## Cr2GaC (space group R3m), (11-20) surface, 8.5 Å film
GGA-PBEsol results
density of electronic states g(E) within roughly 0.2 eV on either side of the Fermi level: 0.703 states/eV per atom
spin polarization around the Fermi energy: 23.65 %

## CdGeAs2 (space group Cm)
optB88-vdW results
calculated bandgap energy: 0.00 eV
observed: CdGeAs2 (chalcopyrite, I-42d): band gap = 0.55 eV

## La2NiTiO6 (space group R-3)
HSE results
remark: not the ground state
maximum local spin moment: 1.734 Bohr magnetons
observed: La2NiTiO6 (P21/c): ordered moment = 2.05 μB (for Ni, 1.5 K, neutron powder diffraction)

## BaSbAsO$_{6}$ (space group P312), (11-20) facet, 5.1 Å thick film
GGA-PBEsol results
calculated lowest direct band-gap energy E$_{dir}$: 2.686 eV